DFT results

Compound & Symmetry & experimental value & Method & Result \\
\hline
C14H11AgN6O3 & P-1 & - & r2SCAN+rVV10 & energy above the convex hull 320 meV atom⁻¹; cohesive energy 5.03 eV atom⁻¹; density 2.05 g cm⁻³ \\
monoclinic lithium nickel oxide Li$_5$Ni$_7$O$_{12}$ & #5 & - & r2SCAN+U shifted to the HSE06 gap & refractive index for 589 nm light polarised at an angle of 29° to the a-axis 2.67; refractive index n for 589 nm light polarised at 21° to the c axis 3.25; n (E ∥ b, λ = 589 nm) 3.55 \\
hexagonal ordered CaMg$_{0.5}$Zn$_{1.5}$ & #194 & - & r²SCAN & Fermi-level DOS projected onto Ca 3d orbitals (per eV per Ca atom) 0.65; Fermi-level DOS projected onto Zn 3d orbitals (per eV per Zn atom) 0.006 \\
CsAg2F7 & C2/c & - & r²SCAN & effective mass of electrons 7.60 mₑ \\
tetragonal rubidium thallium tantalum selenide RbTl$_2$TaSe$_4$ & #121 & - & r2SCAN+rVV10 & valence-band separation E$_{v1}$ − E$_{v2}$ 0.30 eV \\
tetragonal AcAsHRu & #129 & - & r²SCAN & average Bader charge of Ac 1.80 e; average Bader charge of Ru -0.36 e; average Bader charge of As -0.69 e; average Bader charge of H -0.75 e \\
tetragonal Br$_2$ClRbTl & #140 & - & r2SCAN+rVV10 & DOS at the Fermi level (SOC included) 0.22 per eV per atom \\
monoclinic CaN$_2$Si & #14 & CaN2Si (Pbca): optical gap 4.5 eV (at an unstated temperature, by diffuse reflectance); CaN2Si (orthorhombic, Pbca): optical gap 4.16 eV (powder, diffuse reflection spectrum) & HSE & calculated minimum vertical gap between the valence and conduction bands 5.33 eV; calculated band gap including spin-orbit coupling 5.07 eV \\
Tl2CuNbS4 & Fddd & - & r2SCAN+rVV10 & principal EFG component V$_{zz}$ at the Tl site 3.01 ×10²¹ V/m²; asymmetry parameter η of the Tl EFG tensor 0.29; principal EFG component V$_{zz}$ at the Cu site -1.41 ×10²¹ V/m²; asymmetry parameter η of the Cu EFG tensor 0.76; magnitude of the Cu quadrupole coupling constant 7.48 MHz; highest pure quadrupole resonance frequency of copper 4.08 MHz \\
hexagonal Y$_3$Pt$_2$CuIn$_3$ intermetallic & #189 & - & r²SCAN & 4d orbital population per Y atom (occupied states) 2.1; occupied Y 4d band center relative to the Fermi level -2.52 eV; 5d orbital population per Pt atom (occupied states) 9.0; occupied Pt 5d band center relative to the Fermi level -3.36 eV; 3d orbital population per Cu atom (occupied states) 9.7; occupied Cu 3d band center relative to the Fermi level -3.35 eV \\
tetragonal LiPo$_2$Ra & #129 & - & r2SCAN+rVV10 & DOS at the Fermi level 0.12 per eV per atom \\
triclinic Ba$_2$Mn$_2$O$_{13}$PSi$_2$Ti & #2 & - & r2SCAN+U & E$_{VBM}$ − E$_{VBM}$(opposite spin) 0.00 eV; absolute difference between majority- and minority-spin CBM energies 2.18 eV \\
PdZrF6 & P-31c & - & r²SCAN & 4d orbital population per Pd atom (occupied states) 8.2; palladium 4d band centre (filled states only, valence band top at zero) -1.24 eV; 4d orbital population per Zr atom (occupied states) 1.5; zirconium 4d band centre (filled states only, valence band top at zero) -4.39 eV; 2p orbital population per F atom (occupied states) 5.6; fluorine 2p band centre (filled states only, valence band top at zero) -3.42 eV \\
triclinic C$_{28}$H$_{24}$N$_2$O$_4$S$_2$ & #2 & - & r2SCAN+rVV10 & average Bader charge of C -0.01 e; average Bader charge of H 0.09 e; average Bader charge of O -1.39 e; average Bader charge of N -1.40 e; average Bader charge of S 3.14 e \\
RbTa(PO4)2 & P-3 & - & r²SCAN & atomic volume 15.8 Å³/atom \\
tetragonal Fe$_3$Co$_4$Rh intermetallic & #123 & - & r²SCAN & shear elastic modulus 95.2 GPa; Young's modulus E 247 GPa; Poisson's ratio ν 0.30; density 8.94 g cm⁻³; bulk modulus −V(∂P/∂V) 201 GPa; universal anisotropy 1.5 \\